First-principles data

Crystal	Symmetry	System	Method	Remark	Result	observed
AlGa5P6	#156	uniaxial strain ∥ [1-100]: +0.5%	DFT-PBEsol	-	orientationally averaged effective hole mass (harmonic average) 0.258 m_e	-
Co15Cr2Pr2	#12	-	DFT-PBE	4f levels left out	computed gap between occupied and unoccupied bands at the sampled k-points (may overestimate the band gap, reported as 0 below 0.1 eV) 0.00 eV	-
GaInAs2	#156	using the InGaSb2 cell parameters	PBE+D4	doubtful	G_VRH 22.72 GPa; VRH-averaged elastic modulus E 47.48 GPa; single-crystal elastic constant C11 48.69 GPa; single-crystal elastic constant C12 5.08 GPa; single-crystal elastic constant C13 -2.15 GPa; single-crystal elastic constant C33 57.55 GPa	-
Zn3SeTe2	#21	-	Stillinger-Weber (force field)	-	G_VRH 27.76 GPa; VRH-averaged elastic modulus E 73.32 GPa; highest zone-center phonon frequency of the computed cell 308.3 cm^-1; relative energy E_rel (reference: I-4m2 ordering) -3.624 meV atom⁻¹	-
Fe2CaBaO6	#123	ferromagnetic order	RPBE	doubtful: it includes the strain energy of another functional's geometry	formation energy -1.9 eV atom⁻¹	-
Li6NBi	#187	-	DFT-PBEsol	-	average volume per atom 15 Å³ per atom	-
Al2B4N3As3	Amm2	-	rev-vdW-DF2	doubtful	CBM effective mass 0.66 m_e	-
ReSeO6	#191	under 4.5 GPa pressure	DFT (LDA)	-	ΔV/V -3.340 %	-
HfTi6N7	C2/m	-2.4% uniaxial strain along [001]	DFT-r2SCAN	-	electronic DOS in a window of about ±0.4 eV centered on the Fermi energy 0.390 states/eV per atom; strain energy 7.823 meV atom⁻¹; σ (uniaxial, tension positive) -10.19 GPa	-
SnZrSe4	#65	-	DFT-PBEsol	-	average volume per atom 27 Å³ per atom	-
indium(III) nitride	-	-	DFT-PBEsol	-	bulk elastic modulus 135 GPa	bulk modulus 140 GPa (wurtzite, X-ray)
Ge4S3Se5	C2	-2% biaxial strain in the (001) plane	optB88-vdW	-	computed minimum direct band gap 1.689 eV	-
GaAlAs2	#156	using the AlGaP2 cell parameters	HSE06@PBE	-	computed VBM–CBM gap 1.9 eV	-
Ti2Zr2HfN5	#166	(0001) plane strained biaxially by -2.4%	DFT (LDA)	-	electronic DOS in a window of about ±0.2 eV centered on the Fermi energy 0.371 states/eV per atom	-
rock-salt NaF	Fm-3m	+1.5% biaxial strain in the (111) plane, other dimensions held	DFT-PBEsol	-	average nearest-neighbor distance 2.337 Å; shortest Na–neighbor distance in the first coordination shell 2.337 Å; distance from Na to its farthest first-shell neighbor 2.337 Å	-
Mn2SSe	#12	uniaxial strain ∥ [001]: +0.8%	DFT-PBEsol	-	computed VBM–CBM gap 0.3 eV	-
beta-CdAu	-	biaxially strained by +2.4% in the (001) plane, cell otherwise fixed	DFT-PBEsol	-	electronic DOS in a window of about ±0.2 eV centered on the Fermi energy 0.250 states/eV per atom; average band velocity magnitude at E_F 14.98 10⁵ m/s; strain energy 14.33 meV atom⁻¹; mean biaxial stress (tension positive) 5.030 GPa	-
TiZrBa2O6	#225	-	DFT-PBE	-	computed VBM–CBM gap 2.3 eV	TiZrBa2O6 (alloy, Pm-3m): band gap 3.3 eV (diffuse reflectance)
ZrBaO2Se	#123	under 5 GPa pressure	DFT-PBEsol	without LO-TO splitting	ω_max(Γ) 368 cm^-1	-
Mn3CdS4	#164	under 1.5 GPa pressure	RPBE	-	maximum atom-resolved spin moment 4.167 μB	-
CuCoTi2	#123	shear strain of +2.25% between the [100] and [001] directions	DFT-PBEsol	-	electronic DOS in a window of about ±0.2 eV centered on the Fermi energy 1.268 states/eV per atom; electron spin polarization in an energy window around E_F 0.09 %; strain energy 0.880 meV atom⁻¹; shear stress σ_s 0.954 GPa	-
Cu2ZrP2	P-3m1	+2.4% uniaxial strain along [0001]	DFT-PBEsol	doubtful	σ (uniaxial, tension positive) 4.455 GPa	-
ZrPtAs2Cl2	P2/m	-	DFT-PBE	doubtful	electronic DOS in a window of about ±0.2 eV centered on the Fermi energy 0.349 states/eV per atom	-
Zn4SSe2Te	#8	-	Stillinger-Weber (force field)	-	bulk elastic modulus 80 GPa	-